cesium peroxide in Immm, +1.2% biaxial strain parallel to (001)
functional: BLYP+D3
computed minimum direct band gap: 1.860 eV

Al4P3As in R3m
functional: HSE
computed bandgap energy: 2.00 eV

zinc silicon nitride in P3m1
functional: HSE06@PBE
computed minimum direct band gap: 2.232 eV

YScGaN3 in P3m1, -1.5% biaxial strain in the (0001) plane
functional: rVV10
m_h* (harmonic average over directions): 0.616 m₀

sodium telluride in Fm-3m, -2.4% biaxial strain in (001), no Poisson relaxation
functional: PBE0@PBE
computed minimum direct band gap: 3.664 eV

AlGaN2 in R3m
functional: revPBE+D3(BJ)
effective mass of electrons: 0.24 m₀

β-cristobalite silica in I-42d, -3% biaxial strain parallel to (001)
functional: GLLB-SC
computed bandgap energy: 10.43 eV
measured: unstrained SiO2 (amorphous, fused silica): band gap 8.7 eV

fcc potassium
functional: GGA-PBEsol
mean density of states in a window of roughly ±0.2 eV centred on E_F: 0.756 states/eV per atom
average v_F: 8.096 10⁵ m/s
ħω_p (directional average): 4.220 eV
bulk resistivity × MFP, directional mean: 21.87 10⁻¹⁶ Ω m²
measured: K (Im-3m): plasma energy 3.94 eV (from optical plasma edge, core polarisation neglected)

wurtzite magnesium selenide
functional: GGA-PBEsol
remark: without LO-TO splitting
maximum zone-center phonon frequency (no LO-TO splitting): 288 cm^-1

AsB3N4 in P-43m
functional: GGA-PBEsol
D_calc: 4.443 g/cm³
mean nearest-neighbour distance: 1.680 Å
unit-cell parameter a: 3.938 Å
average nearest-neighbor distance at the 4-coordinate As site: 1.926 Å

ZnCdTe2 in R3m
functional: HSE06@PBE
computed minimum direct band gap: 1.550 eV

indium phosphide, under an applied pressure of 3 GPa
functional: r²SCAN
mean atomic volume: 24.7 A^3/atom
measured: InP (F-43m) at ambient pressure: volume 25.27 Å³/atom (diffraction)

Na2Rb in P-3m1
functional: TPSS
computed bandgap energy: 0.00 eV

Zn2MgO3 in I-4m2
functional: PET-OMat-S (machine-learned potential)
mean phonon thermal conductivity κ_ph at a temperature of 300 K: 32.62 W/mK
in-plane (⊥ c) lattice thermal conductivity at 300 K: 35.60 W/mK
isotopically pure lattice thermal conductivity κ_pure at 300 K, averaged over x, y and z: 34.89 W/mK

FeNbAs in F-43m
functional: GGA-PBEsol
effective mass of electrons: 0.29 m₀

NaCl-type lanthanum phosphide, under an applied pressure of 8 GPa
functional: rSCAN
mean density of states in a window of roughly ±0.2 eV centred on E_F: 0.081 states/eV per atom

BeZnSe2 in R3m
functional: GGA-PBEsol
remark: without LO-TO splitting
maximum zone-center phonon frequency (no LO-TO splitting): 514 cm^-1

ZnMgO2 in R3m, uniaxial strain ε = +0.75% along [11-20]
functional: rigid-ion Morse (force field)
mean atomic volume: 11.9 A^3/atom

HfTaC2 in R-3m
functional: rev-vdW-DF2
computed bandgap energy: 0.00 eV

IrRu3 in Pm-3m
functional: LDA
remark: doubtful: it includes the strain energy of another functional's geometry
ΔH_mix from the Fm-3m end members Ir and Ru: -67.89 meV/atom

TiAg in P4/nmm, on the lattice of TiCd
functional: GGA-PBEsol
remark: doubtful
average v_F: 2.365 10⁵ m/s

germanium
functional: GGA-PBEsol
remark: without LO-TO splitting
maximum zone-center phonon frequency (no LO-TO splitting): 285 cm^-1
measured: highest zone-centre phonon 300.7 cm⁻¹ (diamond, single crystal, 298 K, Raman scattering)

zinc-blende AlAs in F-43m
functional: GGA-PBE
mean atomic volume: 23.6 A^3/atom
measured: volume 22.67 Å³/atom (diffraction)

cesium auride in Pm-3m, -1% biaxial strain parallel to (001)
functional: PET-OMat-S (machine-learned potential)
strain energy E_s: 0.571 meV/atom
mean biaxial stress (tension positive): -0.224 GPa

rock-salt BaS in Fm-3m, +2.4% biaxial strain in the (001) plane
functional: GGA-PBE
remark: without LO-TO splitting
maximum zone-center phonon frequency (no LO-TO splitting): 151 cm^-1
measured: unstrained BaS (Fm-3m): highest zone-centre phonon 150 cm⁻¹ (infrared reflection TO mode)

zinc-blende BeS in F-43m
functional: GGA-PBEsol
computed bandgap energy: 2.91 eV
measured: band gap 5.5 eV

Al2GaScN4 in P-42m, +1.2% biaxial strain parallel to (001)
functional: GGA-PBEsol
strain component in the direction normal to (001): -1.540 %

hexagonal close-packed yttrium, +1.5% biaxial strain parallel to (11-20)
functional: PBEsol+SOC
mean density of states in a window of roughly ±0.2 eV centred on E_F: 2.007 states/eV per atom
average v_F: 2.503 10⁵ m/s

AgPd3 in Pm-3m
functional: r²SCAN
remark: doubtful: it includes the strain energy of another functional's geometry
ΔH_mix from the Fm-3m end members Ag and Pd: -40.97 meV/atom

molybdenum diboride in P6/mmm, at the lattice parameters of VB2
functional: r²SCAN
elastic modulus C44: 277.1 GPa
ħω_p (directional average): 9.322 eV
intraband plasma frequency ω_p (E ∥ ab): 8.845 eV
c-axis Drude plasma frequency: 10.21 eV
bulk resistivity × MFP, directional mean: 4.805 10⁻¹⁶ Ω m²
in-plane ρ_0 × λ (⊥ c): 5.262 10⁻¹⁶ Ω m²

Mg2SrAs2 in P-3m1
functional: LDA
enthalpy of formation: -1.00 eV/atom

Hg3Sr2Ba in P-3m1
functional: LDA
mean atomic volume: 30.0 A^3/atom